AlTi3N5 (space group Pbam, No. 55)
functional: DFT (r2SCAN)
energy of formation: -1.52 eV/atom

Zn2(CO3)S (space group P2)
functional: r²SCAN+rVV10
calculated band gap: 2.93 eV

Fe9Si (space group P4/mmm, No. 123)
functional: DFT (r2SCAN)
bulk modulus: 177 GPa

Co6Rh4Pd9Sn (space group P4/mmm, No. 123)
functional: DFT (r2SCAN)
density: 11.03 g/cm³
energy above competing phases: 29 meV/atom
cohesive energy: 4.61 eV/atom
states at Fermi level: 0.75 per eV per atom

NiAs-type vanadium monotelluride
functional: hybrid DFT (HSE06)
calculated least direct gap: 1.08 eV

Ba5Bi2O2 (space group P4/mmm, No. 123)
functional: r²SCAN+rVV10
remark: without spin-orbit coupling
calculated band gap: 0.48 eV

Ba3La2Sb4 (space group P21/c, No. 14)
functional: DFT (r2SCAN)
energy of formation: -1.39 eV/atom

Gd5Ru2O12 (space group C2/m, No. 12)
functional: hybrid DFT (HSE06)
calculated least direct gap: 2.11 eV
calculated band gap with spin-orbit coupling: 2.09 eV

Ba2Au2Ge15 (space group I-4)
functional: DFT (r2SCAN)
net moment: 0.00 μB/atom

PbGe3Se4 (space group Pm-3m, No. 221)
functional: r²SCAN+rVV10
volume: 23.9 Å³/atom

Zn3MoO6 (space group Pna21, No. 33)
functional: r²SCAN+rVV10
density: 5.91 g/cm³
energy above competing phases: 48 meV/atom
cohesive energy: 4.65 eV/atom

Hf2TiN4 (space group Pnma, No. 62)
functional: DFT (r2SCAN)
density: 8.87 g/cm³
energy above competing phases: 12 meV/atom
cohesive energy: 7.03 eV/atom

Fe3Sc5O12 (space group P-6m2, No. 187)
functional: DFT (r2SCAN)
shear modulus: 78 GPa
Young's modulus: 205 GPa

hollandite titanium dioxide (space group I4/m, No. 87)
functional: DFT (r2SCAN)
bulk modulus: 110 GPa
experimental value: TiO2 (P42/mnm): bulk modulus = 213 GPa (Hill average of measured elastic constants)

Sn2VO6 (space group C2/m)
functional: r²SCAN+U+rVV10
energy of formation: -1.88 eV/atom

RaSnWO6 (space group P41, No. 76)
functional: DFT (r2SCAN)
energy of formation: -2.40 eV/atom

Th4AuAs3 (space group I4/mmm, No. 139)
functional: r²SCAN+rVV10
calculated band gap: 0.00 eV

NiPtSi2 (space group P21/m, No. 11)
functional: DFT (r2SCAN)
energy of formation: -0.59 eV/atom

Sr2Co2ScN3 (space group C2/m, No. 12)
functional: DFT (r2SCAN)
energy of formation: -0.93 eV/atom

CuAu3Te4 (space group C2/m, No. 12)
functional: r²SCAN+rVV10
energy of formation: 0.09 eV/atom

Ta12Mn12C5(101) (space group Imm2, No. 44)
functional: DFT (r2SCAN)
surface energy: 2.42 J/m2

CoZn (space group P4/mmm), double counting: fixed, kelvin: 600
functional: r²SCAN+DMFT at 600 K with a fixed double counting, paramagnetic
paramagnet's gap by DMFT: 0.0 eV

NiPd6TlH2 (space group P4/mmm, No. 123)
functional: DFT-PBEsol
largest atomic moment: 0.89 μB
magnetisation: 0.00 T
size of the spin polarisation at Fermi level: 0.00 %
lead of parallel spins over the best other order: -28 meV per magnetic atom

ZrFe3Co8Al4 (space group I4/mmm, No. 139)
functional: DFT (r2SCAN)
energy of formation: -0.38 eV/atom

Cu3O2(O2) (space group P-1, No. 2)
functional: r²SCAN+U
net moment: 0.00 μB/atom

cobalt disulfide (space group Pnnm, No. 58)
functional: DFT (r2SCAN)
largest atomic moment: 1.06 μB
magnetisation: 0.27 T
size of the spin polarisation at Fermi level: 100 %
lead of parallel spins over the best other order: 49 meV per magnetic atom
experimental value: CoS2 (Pa-3): saturation moment per atom = 0.31 μB; CoS2 (pyrite type, Pa-3): ordered moment = 0.9 μB (for Co, neutron diffraction and NMR)

Na3SrCrW2ReO12 (space group P2/c, No. 13)
functional: r²SCAN+U
energy of formation: -2.32 eV/atom

Al6Ge (space group P21/m)
functional: DFT (r2SCAN)
net moment: 0.00 μB/atom

LuInF6(100) (space group Fm-3m, No. 225)
functional: DFT (r2SCAN)
surface energy: 0.74 J/m2

TiCrSn4 (space group F222), (011) surface
functional: DFT (r2SCAN)
work function: 4.09 eV

yttrium orthovanadate (space group I41/amd, No. 141)
functional: DFT (r2SCAN)
shear modulus: 53 GPa
Young's modulus: 141 GPa
experimental value: Young's modulus = 133 GPa

MgSb5 (space group C2/m, No. 12)
functional: r²SCAN+rVV10
volume: 29.4 Å³/atom